Calculated properties

| compound | space group | method | formation energy from the elements [eV per atom] | observed |
|---|---|---|---|---|
| YbIrAs | P6̄2m, hexagonal | DFT-r2SCAN | -1.00 | - |
| magnesium metaborate (MgB₂O₄) | C2, monoclinic | DFT-r2SCAN | -2.67 | - |
| Fe₇RhN | I4̄m2, tetragonal | DFT-r2SCAN | -0.08 | - |
| NaFeGeF₇ | Imma, orthorhombic | DFT-r2SCAN | -2.68 | - |
| barium triselenide (BaSe₃) | P4̄2₁m, tetragonal | DFT-PBE | -1.06 | - |
| Li2HgGeO4 | I-42m | r2SCANh | -1.68 | - |
| Ba₂Rh₄As₃P | P4mm, tetragonal | DFT-r2SCAN | -0.98 | - |
| calcite-type aluminum orthoborate | R3̄c, rhombohedral | r2SCAN0 | -3.03 | - |
| NiFe3O6 | P1 | r2SCAN+U | -1.47 | - |
| calcium peroxide (CaO₂) | Pa3̄, cubic | DFT-r2SCAN | -2.09 | CaO2 (C11, I4/mmm): formation enthalpy -652.7 kJ/mol (298.15 K) |
| strontium metaniobate (SrNb₂O₆) | Pmm2, orthorhombic | DFT-HSE06 | -2.93 | - |
| KMg₄Sb₃ | P4/mmm, tetragonal | DFT-PBE | -0.48 | - |
| PdPtBr₄ | R3̄, rhombohedral | HSE06+D3 | -0.30 | - |
| Rb₂NbCl₆ | I4/mmm, tetragonal | DFT-r2SCAN | -1.94 | Rb2NbCl6 (Fm-3m): formation enthalpy -1619 kJ/mol |
| Ti₆HgAlN₂ | Fm3̄m, cubic | DFT-r2SCAN | -1.00 | - |
| Li₄Mg₃Hg₂ | C2/m, monoclinic | DFT-r2SCAN | -0.24 | - |
| LaTh₂PS₄ | Pna2₁, orthorhombic | r2SCAN+rVV10 | -2.23 | - |
| bismuth monotelluride (BiTe) | P3̄m1, trigonal | r2SCAN+rVV10 | -0.23 | formation enthalpy -34 kJ/mol (298 K, EMF of concentration cells) |
| CuNi(TeO₃)₂ | P2₁/c, monoclinic | DFT-r2SCAN | -0.99 | - |
| Mn₃Ni₈Cu₂Ga₃ | Pmmm, orthorhombic | DFT-r2SCAN | -0.28 | - |
| Nb₄N₃ | Pm3̄m, cubic | DFT-PBE | -0.96 | - |
| Ba₂PdCl₂ | P3̄m1, trigonal | DFT-PBE | -1.68 | - |
| Heusler DyPd₂Sb | - | DFT-PBE | -0.85 | - |
| CoSn-type PtTl | - | r2SCAN+rVV10 | -0.15 | - |
| La₂NiAu | Amm2, orthorhombic | DFT-r2SCAN | -0.54 | - |
| HfZrI₆ | P31m, trigonal | r2SCAN+rVV10 | -1.06 | - |
| cesium silver iron chloride (Cs₂AgFeCl₆) | Fm3̄m, cubic | r2SCAN+U+rVV10 | -1.56 | - |
| Ni₅PtZn₂ | I4/mmm, tetragonal | DFT-r2SCAN | -0.16 | - |
| CrAl6 | P312 | DFT-r2SCAN | -0.07 | - |
| Ba₂BiH | I4/mmm, tetragonal | r2SCAN+rVV10 | -0.74 | - |
| SrRh₃Cu₂ | P6/mmm, hexagonal | DFT-r2SCAN | -0.12 | - |
| Tl₃ScF₆ | Cc, monoclinic | DFT-r2SCAN | -2.86 | - |